DFT results

GW (G0W0 from PBE) gives MgCdZnSe3 in P3m1 a calculated smallest direct gap of 2.005 eV. rev-vdW-DF2 gives Zr2TiS6 in C2/m a calculated smallest direct gap of 0.418 eV. DFT-HSE06 gives Pb2SnTiO6 in P4mm (initial symmetry: Cm (No. 8)) a calculated smallest direct gap of 3.494 eV. PBE0@PBE predicts that Ga2O3 in R-3 (uniaxially strained by +1.2% along [0001]) has a calculated smallest direct gap of 5.323 eV. Experimentally, unstrained Ga2O3 (β, C2/m) has a smallest direct gap of 4.9 eV (ARPES). HSE03 gives Li4SiCO6 in C2 a calculated smallest direct gap of 5.264 eV. GW (G0W0 from LDA) gives BN in P-6m2 a calculated smallest direct gap of 5.908 eV. Experimentally, BN (hexagonal layered, P63/mmc) has a smallest direct gap of 6.36 eV (film, 300 K, photocurrent excitation spectroscopy). HSE06@PBE gives Cs2AgYCl6 in Fm-3m (-1% biaxial strain in the (001) plane) a calculated smallest direct gap of 5.829 eV. HSEsol gives ThCN in C2/m a calculated smallest direct gap of 2.848 eV.